DFT results

## LaYNi₄Ga₂ (space group P6̄m2)
PET-OMat-S (machine-learned potential) results
energy of formation: -0.5 eV per atom

## Li5NI2 (space group Immm)
r²SCAN results
mean electron mass: 0.44 electron masses

## CO2 (space group P42/mnm)
r2SCAN+D3(BJ) results
volume: 14 Å³ per atom
experiment: CO2 (Pa-3): volume 14.82 Å³/atom (150 K, diffraction)

## La₂RhGa₄Ge₂ (space group I4/mmm)
r²SCAN results
energy of formation: -0.7 eV per atom

## ScBiO₄ (space group Cmmm), at 4 GPa
GLLB-SC results
hole mass (harmonic mean over directions): 1.868 m_e

## ordered GaP₀.₆As₀.₄ (space group C2)
HSE results
calculated band gap: 2.1 eV
experiment: GaP0.6As0.4 (alloy, F-43m): band gap 2.1 eV (300 K)

## AgCuBi (space group I4/mmm), -1.2% uniaxial strain along [100]
HSE results
calculated band gap: 0.0 eV

## IrMn₇ (space group Fm3̄m), +1% uniaxial deformation along [001]
MACE-MPA-0 (machine-learned potential) results
volume: 12 Å³ per atom

## CoNi (space group Pmma)
DFT-LDA results
orbital moment of the most magnetic element: 0.072 μB

## C₉H₆CrO₃ (benzene chromium tricarbonyl) (space group P2₁/m), at 2 GPa
HSE06+D3 results
longest distance from C to its first shell of neighbours: 1.163 Å
change in volume: -11.36 %

## Ga8N4P2SbAs (space group Cm)
r²SCAN results
density of states within about 0.4 eV of the Fermi level: 0.095 states/eV per atom

## Cs3K3Bi2 (space group P3m1)
HSEsol results
calculated band gap: 0.4 eV

## PbGe₇SeTe₇ (space group Cm)
r²SCAN results
calculated band gap: 0.5 eV

## K2FeSe2 (space group Ibam)
PET-OMat-S (machine-learned potential) results
lowest optical phonon at the zone centre (negative if imaginary): 53.61 cm⁻¹

## CaBi₂HfO₆ (space group R3)
MACE-MPA-0 (machine-learned potential) results
bulk modulus: 84 GPa

## Ti₂SnN (space group P6₃/mmc), biaxially strained by +2% in the (0001) plane, cell otherwise fixed
r²SCAN results
mean distance to the nearest neighbour: 2.339 Å
shortest distance from N to its first shell of neighbours: 2.126 Å
longest distance from N to its first shell of neighbours: 2.126 Å

## Y2AuPd3 (space group P4mm), +1% uniaxial strain along [100]
r²SCAN results
energy relative to the unstrained cell: 0.400 meV/atom
uniaxial stress, positive in tension: 0.637 GPa

## EuCo4P3 (space group P4/mmm), +1% biaxial strain in the (001) plane
GGA-PBEsol results
density of states within about 0.2 eV of the Fermi level: 0.652 states/eV per atom
spin polarisation near the Fermi level: 24.80 %
largest spin moment on one atom: 6.656 μB
energy relative to the unstrained cell: 2.317 meV/atom
mean in-plane stress, positive in tension: 2.640 GPa

## Ru₄Al₅Ge (space group Cmmm)
WC results
calculated band gap: 0.0 eV

## Cu2CdGeSe2Te2 (space group Fmm2), -1.6% uniaxial strain along [100]
r²SCAN results
density of states within about 0.2 eV of the Fermi level: 0.024 states/eV per atom
energy relative to the unstrained cell: 1.404 meV/atom
uniaxial stress, positive in tension: -1.064 GPa

## Pb₅S₂SeTe₂ (space group I4mm), (110)-plane biaxial strain: +0.8%
HSEsol results
calculated band gap: 0.9 eV

## delafossite LaCuO2 (space group R-3m), +0.8% biaxial strain in the (10-10) plane
r2SCAN+D4 results
remark: doubtful
hole mass (harmonic mean over directions): 2.061 m_e

## Mo5CuAl4 (space group P4/mmm), on the lattice of Ti5CuAl4
r²SCAN results
mean distance to the nearest neighbour: 2.777 Å
mean distance from the Mo site to its 12 nearest neighbours: 2.808 Å

## Sr3Al2O6 (space group I4/mmm)
rigid-ion Morse (force field) results
bulk modulus: 120 GPa